PBEsol on HSE06 bands+SOC predicts that GaAlPAs (space group R3m) has a hole drift mobility μp (⊥ c, T = 300 K) of 287.3 cm²/Vs, a hole mobility parallel to c at T = 300 K of 117.0 cm²/Vs, a μh along the stress axis at 300 K of 117.0 cm²/Vs and a mean transverse hole mobility μh (⊥ loading axis, T = 300 K) of 287.3 cm²/Vs.
Hartree-Fock predicts that Be1 Te2 Zn1 (space group P3m1, No. 156) has a calculated minimum direct energy gap of 8.599 eV.
PET-OMat-S (machine-learned potential) gives Mo1 N3 Ti2 Zr6 (space group C2/m, No. 12) a speed of sound (shear waves, polycrystal) of 2.940 km s⁻¹ and a ΘD (elastic) of 382.2 K.
PET-MAD-S 1.6 (machine-learned potential) gives Cs2 F4 Sr1 (space group I4/mmm, No. 139) (pressurized to 4 GPa) (remark: without LO-TO splitting) a top zone-centre optical mode of 448 cm^-1.
As measured, MgZnO2 (alloy, P63mc) has a band gap of 4.5 eV (film). HSE06 predicts that MgZnO2 (space group R-3m) (+1.6% uniaxial strain along [0001]) has a calculated minimum direct energy gap of 3.953 eV.
r2SCAN predicts that Al1 Cu2 Ti1 (space group P6_3/mmc, No. 194) has a basal-plane ρe-ph at 300 K of 32.51 μΩ cm, an e-ph resistivity at 300 K (I ∥ c) of 27.57 μΩ cm, an electron-phonon interaction constant lambda of 0.269 and an electronic MFP λe (T = 300 K) of 6.908 nm.
PBEsol predicts that Al1 In2 N3 (space group P-3m1, No. 164) (pressurized to 6 GPa) (remark: without LO-TO splitting) has a top zone-centre optical mode of 628 cm^-1.
HSE06 gives Cr3Si-type Nb3Rh ((111)-plane biaxial strain: -1%) a softest optical mode frequency at q = 0 (negative if unstable) of 112.2 cm^-1.